Calculated properties

Si3Ge5 (Pmm2) was studied in LAK (remark: doubtful: it includes the strain energy of another functional's geometry), where its formation energy per atom equals 0.04 eV atom⁻¹.

Within PBE, orthorhombic Sr₃Fe₂Ni₄P₆ (#71) is found to have a total magnetic moment per atom of 0.18 μ_B/atom.

Within PBE, rhombohedral Eu₂TeSe (#166) (remark: doubtful) is found to have a density of electronic states g(E) within roughly 0.2 eV on either side of the Fermi level of 0.630 states/eV per atom and a spin polarization near the Fermi level of 85.95 %.

Within RPBE, tetragonal Ba₂Co₂OS₂F₂ (#139) is found to have a density of electronic states g(E) within roughly 0.2 eV on either side of the Fermi level of 0.376 states/eV per atom, a spin polarization near the Fermi level of -49.49 % and a largest on-site spin moment of 2.362 μB.

Sn6O (P-31c) was studied in PBE (remark: without LO-TO splitting), where its top zone-centre optical mode equals 116 cm^-1.

tetragonal PdNi₃Si₈ (#123) was studied in PBE, where its V/N equals 14.2 Å³/atom.

rhombohedral CSi₇ (#146) was studied in PBE, where its formation energy per atom equals 0.27 eV atom⁻¹.

Within r²SCAN, tetragonal IrNi₂Cu₂ (#139) (remark: doubtful: it includes the strain energy of another functional's geometry) is found to have a formation energy per atom of 0.15 eV atom⁻¹.

Within PET-MAD-S 1.6 (machine-learned potential), trigonal ScIn₃N₄ (#156) (under biaxial strain of -0.8% in the (0001) plane) is found to have a V/N of 15.2 Å³/atom.

Within HSE06, ScInGaN3 (P3m1) (-2.4% biaxial strain in the (10-10) plane) is found to have a calculated band-gap energy of 2.96 eV.

Within PBE, trigonal Ge₂In₂O₅ (#164) (same cell size and shape as Ge₂Ga₂O₅) is found to have a calculated band-gap energy of 0.72 eV.

Within PBE, monoclinic Y₂TaAsO₈ (#8) is found to have a V/N of 12.4 Å³/atom.

When TiC (Fm-3m) is measured, the C44 is 175 GPa (cubic, single crystal, 298 K), the Poisson's ratio is 0.19, the longitudinal speed of sound is 10.12 km/s (ceramic, ultrasonic pulse-echo), the transverse speed of sound is 6.1 km/s (ceramic, 96% dense, pulse-echo ultrasonic) and the Debye temperature is 940 K (from elastic constants, per gram-atom of alloy). rock-salt TiC was studied in PBEsol, where its elastic tensor component C44 equals 171.0 GPa, its Poisson's ratio from the Hill-averaged bulk and shear moduli equals 0.214, its polycrystalline longitudinal elastic wave velocity vl equals 10.15 km/s, its polycrystalline transverse sound velocity equals 6.119 km/s and its elastic Debye temperature θD equals 938.1 K.

cubic Li₂RhAl (#216) (+3.6% uniaxial deformation along [110]) was studied in PBE, where its density of electronic states g(E) within roughly 0.2 eV on either side of the Fermi level equals 0.340 states/eV per atom and its average vF equals 7.552 10⁵ m/s.

tetragonal CsLaVO₄ (#129) was studied in PBE+U, where its formation energy per atom equals -2.90 eV atom⁻¹.

Within PW91, tetragonal Fe₁₃Mn₃ (#123) (remark: doubtful: it includes the strain energy of another functional's geometry) is found to have a formation energy per atom of 0.05 eV atom⁻¹.

Within PBEsol, tetragonal Ba₆SiGeO₁₀ (#121) (under biaxial strain of -0.5% in the (110) plane) (remark: doubtful) is found to have a hole effective mass (harmonic mean over directions) of 1.137 mₑ.

KTl2AsO4 (I-42m) was studied in LDA, where its calculated band-gap energy equals 0.20 eV.

Within TPSS, rhombohedral PbAl₂ZrO₆ (#155) is found to have an electron effective mass m* of 1.34 mₑ.

A sheet of YInNb₂S₄Se₄ was studied in PBE (remark: doubtful), where its work function φ equals 5.44 eV.

Within PBE, rhombohedral In₄Ga₃P₂As₅ (#160) (under biaxial strain of +2.4% in the (0001) plane) is found to have a strain perpendicular to the (0001) plane of -1.191 %.

Within PBE, tetragonal Cu₂HgSiSe₄ (#82) (biaxially strained by -2.4% in the (001) plane, cell otherwise fixed) is found to have an average nearest-neighbor distance of 2.381 angstrom, a smallest first-neighbour distance of silicon of 2.318 angstrom and a longest center-to-vertex distance in the Si coordination polyhedron of 2.318 angstrom.

rhombohedral Al₂InGaO₆ (#146) was studied in MACE-MPA-0 (machine-learned potential), where its elastic tensor component C44 equals 85.74 GPa, its Poisson's ratio from the Hill-averaged bulk and shear moduli equals 0.291, its polycrystalline longitudinal elastic wave velocity vl equals 7.628 km/s, its polycrystalline transverse sound velocity equals 4.140 km/s and its elastic Debye temperature θD equals 637.3 K.

Within PW91, a sheet of GaTe (remark: without LO-TO splitting) is found to have a top zone-centre optical mode of 277 cm^-1.

Within PBE+D3(BJ), TaZrS4 (P-6m2) is found to have a density of electronic states g(E) within roughly 0.2 eV on either side of the Fermi level of 0.445 states/eV per atom.

Within PET-OMAD-S (machine-learned potential), orthorhombic WHfO₄ (#65) is found to have a V/N of 11.8 Å³/atom.

monoclinic Si₅C₇ (#8) (under biaxial strain of -0.5% in the (010) plane) was studied in GFN1-xTB (tight binding), where its calculated band-gap energy equals 0.00 eV.

trigonal Sr₃GeSe (#156) was studied in PBE, where its V/N equals 36.1 Å³/atom.

CuPt-ordered InGaSb2 (R3m) was studied in PBE, where its mass density equals 5.341 g/cm³, its average nearest-neighbor distance equals 2.741 angstrom, its lattice parameter a equals 4.545 angstrom, its cell length c equals 22.32 angstrom and its ⟨d⟩ from the Sb site to its 4 NNs equals 2.787 angstrom.

HfSi2 (P6422) was studied in PET-OMat-S (machine-learned potential), where its VRH shear modulus G equals 77.74 GPa, its Hill-averaged Young's modulus equals 194.7 GPa, its elastic tensor component C11 equals 241.8 GPa, its elastic tensor component C12 equals 68.34 GPa, its elastic tensor component C13 equals 71.65 GPa and its elastic tensor component C33 equals 274.7 GPa.

PbHgS2 (I4/mcm) was studied in PBE, where its V/N equals 23.5 Å³/atom.

cubic SiIn (#225) was studied in LDA, where its density of electronic states g(E) within roughly 0.2 eV on either side of the Fermi level equals 0.503 states/eV per atom and its average vF equals 12.22 10⁵ m/s.